First-principles data

Task: estimate the HSE06 result for AlVO3 (space group C2/m, monoclinic).
Answer: maximum spin magnetic moment on a single atom 1.865 μ_B

Task: estimate the HSE03 result for a two-dimensional crystal of CrMn3Te8 (space group R-3m, rhombohedral) (1L nanosheet).
Answer: maximum spin magnetic moment on a single atom 3.900 μ_B

Task: estimate the HSE06 result for the (10-10) surface of Li3CeBi2 (space group P-3m1) (12.1 Å film).
Answer: maximum spin magnetic moment on a single atom 0.996 μ_B

Task: estimate the HISS result for a (001)-oriented surface of scandium chromite (space group Pnma, orthorhombic) (5.0 Å thick) (remark: not the ground state).
Answer: maximum spin magnetic moment on a single atom 2.534 μ_B

Task: estimate the PBEsol result for a (100)-oriented surface of gadolinium ditelluride (space group P4/nmm, tetragonal) (11.0 Å thick).
Answer: maximum spin magnetic moment on a single atom 6.948 μ_B

Task: estimate the r2SCAN result for a (100)-oriented surface of plutonium oxyfluoride (space group P4/nmm, tetragonal) (9.8 Å thick).
Answer: maximum spin magnetic moment on a single atom 5.011 μ_B

Q: What does r2SCAN give for substitutional iridium on the niobium site (Ir_Nb) in cubic double perovskite strontium aluminum niobate (1 in every 4 substituted) (remark: doubtful: two programs disagree under PBEsol)?
A: The maximum spin magnetic moment on a single atom is 1.094 μ_B.

Q: What does r2SCAN give for USb2 (space group P4/nmm)?
A: The maximum spin magnetic moment on a single atom is 2.106 μ_B.
Measurements on it find an ordered moment of 1.9 μB (ZrSiS type, for U).

Task: estimate the HSEsol result for WMo2Cr (space group F-43m) (remark: doubtful).
Answer: maximum spin magnetic moment on a single atom 0.002 μ_B

Q: What does optB88-vdW give for NaCrSe2 (space group R3m, rhombohedral)?
A: The maximum spin magnetic moment on a single atom is 3.193 μ_B.
As measured, NaCrSe2 (R-3m) has an ordered moment of 2.3 μB (for Cr, neutron diffraction).

Task: estimate the r2SCAN+rVV10 result for a (100)-oriented surface of Na2SrCoO4 (space group I-4, tetragonal) (14.2 Å thick).
Answer: maximum spin magnetic moment on a single atom 2.074 μ_B

Task: estimate the HSE06 result for a (001)-oriented surface of V4AgS8 (space group I-4m2, tetragonal) (4.8 Å thick).
Answer: maximum spin magnetic moment on a single atom 1.453 μ_B

Task: estimate the GAM result for orthorhombic copper germanate (remark: not the ground state).
Answer: maximum spin magnetic moment on a single atom 0.584 μ_B

Task: estimate the r2SCAN result for TaNbVO6 (space group Cm, monoclinic).
Answer: maximum spin magnetic moment on a single atom 2.598 μ_B and mixing enthalpy with respect to C2/m Ta2VO6 and C2/m Nb2VO6 -0.628 meV/atom

Q: What does vdW-DF-C09 give for Ca4IrO6 (space group R-3c, rhombohedral)?
A: The maximum spin magnetic moment on a single atom is 0.539 μ_B.
Experiment gives it an ordered moment of 0.42 μB (for Ir, 4 K, neutron powder diffraction).

Task: estimate the r2SCAN result for Rb4MnBr6 (space group R-3c, rhombohedral).
Answer: maximum spin magnetic moment on a single atom 4.641 μ_B

Task: estimate the LDA+U result for KRbMnF5 (space group Pmmm, orthorhombic).
Answer: maximum spin magnetic moment on a single atom 3.730 μ_B and maximum phonon frequency at Γ (simulation cell) 592.6 cm^-1

Task: estimate the r2SCAN result for AmI2 (space group P21/c).
Answer: maximum spin magnetic moment on a single atom 6.887 μ_B

Q: What does PBEsol give for chromium diarsenide (space group Pnn2, orthorhombic)?
A: The maximum spin magnetic moment on a single atom is 2.106 μ_B.

Task: estimate the r2SCAN result for the neutral iodine vacancy (V_I) (next to 2 Ag) in BaAgI3 (space group C2/m, monoclinic) (periodic cell with 30 atoms).
Answer: maximum spin magnetic moment on a single atom 0.086 μ_B

Q: What does PBEsol+SOC give for Ba2UNiO6 (space group Fm-3m, cubic)?
A: The maximum spin magnetic moment on a single atom is 1.445 μ_B and the largest orbital moment magnitude on any atom is 0.193 μ_B.

Q: What does HSE06 give for the (100) surface of Cs2IrFCl5 (space group I4mm) (7.1 Å film)?
A: The maximum spin magnetic moment on a single atom is 0.587 μ_B.

Q: What does r2SCAN+rVV10 give for Sr2Fe2OSe2F2 (space group I4/mmm, tetragonal)?
A: The maximum spin magnetic moment on a single atom is 3.436 μ_B.

Task: estimate the HSE06 result for a (11-20)-oriented surface of TaCrB4 (space group P6/mmm, hexagonal) (9.2 Å thick) (remark: doubtful: the result may owe much to the strain of another method's geometry).
Answer: maximum spin magnetic moment on a single atom 2.384 μ_B

Q: What does r2SCAN give for a (110)-oriented surface of CaIrO3-type NaCoF3 (5.7 Å thick)?
A: The maximum spin magnetic moment on a single atom is 2.617 μ_B.

Q: What does PBEsol give for a neutral H vacancy (next to 9 H and 3 Lu) in LuH3 (space group P-3c1) (24-atom cell)?
A: The maximum spin magnetic moment on a single atom is 0.053 μ_B.

Q: What does LDA give for a (110)-oriented surface of ScCo (space group Pm-3m, cubic) (10.9 Å thick)?
A: The maximum spin magnetic moment on a single atom is 0.001 μ_B.

Task: estimate the PBEsol result for the (001) surface of GdS2 (space group P21/c) (15.5 Å film).
Answer: maximum spin magnetic moment on a single atom 6.923 μ_B

Task: estimate the LDA result for a (11-20)-oriented surface of RbGdO2 (space group R-3m, rhombohedral) (3.5 Å thick).
Answer: maximum spin magnetic moment on a single atom 6.812 μ_B

Q: What does PBEsol+SOC give for Ba2LaFeO6 (space group Fm-3m, cubic) (remark: not the ground state)?
A: The maximum spin magnetic moment on a single atom is 2.387 μ_B and the largest orbital moment magnitude on any atom is 0.005 μ_B.

Q: What does mBJ give for Ca3CoMnO6 (space group R-3c, rhombohedral)?
A: The maximum spin magnetic moment on a single atom is 2.736 μ_B.

Task: estimate the r2SCAN result for substitutional ruthenium on the niobium site (Ru_Nb) in KNaLaNbO5 (space group P4/nmm, tetragonal) (1 in every 4 substituted) (remark: doubtful: differences from other cells or methods may come from unequal k-meshes, smearings or other settings).
Answer: maximum spin magnetic moment on a single atom 1.583 μ_B